Simulation summary

Calculations on B2 ruthenium monosilicide (+1% biaxial strain in the (001) plane) with RPBE yield an average volume per atom of 13.0 Å^3/atom.
Calculations on Hf1 Pd1 (space group Cmcm) (on the lattice of HfAl) with DFT (PBE) yield a density of states within about 0.2 eV of the Fermi energy of 0.589 states/eV per atom and a mean Fermi velocity ⟨v_F⟩ of 3.305 10⁵ m/s.
With DFT (PBEsol), we obtain for alpha-germanium(II) telluride (space group R3m) (-1.6% biaxial strain in the (0001) plane) an average volume per atom of 25.8 Å^3/atom. Experimentally, unstrained GeTe (Fm-3m) has a volume of 27.27 Å³/atom (diffraction).
With optB88-vdW, we obtain for strontium monoxide (SrO) (space group P4/nmm) an average volume per atom of 16.8 Å^3/atom. Measurements on SrO (Fm-3m) find a volume of 17.18 Å³/atom (diffraction).
With BLYP, we obtain for hafnium germanate (HfGeO4) (space group P-4m2) an average volume per atom of 11.5 Å^3/atom. Experiment gives HfGeO4 (I41/a) a volume of 10.34 Å³/atom (diffraction).
With LDA (VWN), we obtain for cubic perovskite calcium zirconium trioxide an electron band mass of 0.51 mₑ.
Calculations on ordered Ga0.5Al0.5Sb (space group R3m) with DFT (PBE) yield an average volume per atom of 30.1 Å^3/atom.
Calculations on polarite (BiPd) (+1% biaxial strain in the (001) plane) with DFT (PBE) yield an average volume per atom of 22.2 Å^3/atom. In the lab, unstrained BiPd (Cmc21) shows a volume of 20.90 Å³/atom (diffraction).
With DFT (PBEsol), we obtain for C2 Hf1 Mo1 O8 (space group I-4m2) (at 1.5 GPa) a lattice parameter along the a axis of 6.380 Å, a c of 5.332 Å, a ρ_calc of 6.526 g/cm^3, an average nearest-neighbor distance of 1.508 Å and a mean distance d_avg of the 8 nearest atoms from the Mo site of 2.109 Å.
With DFT (PBE), we obtain for Ge2 Si1 Sn3 (space group P3m1) a density of states within about 0.2 eV of the Fermi energy of 0.144 states/eV per atom.
With DFT (PBE), we obtain for lutetium orthoniobate (LuNbO4) (space group Cmmm) a ΔE_f of -3.04 eV atom⁻¹.
With GW (G0W0@PBE), we obtain for InBP2 (space group P-4m2) (+1% biaxial strain in the (001) plane) a calculated electronic band gap of 0.70 eV.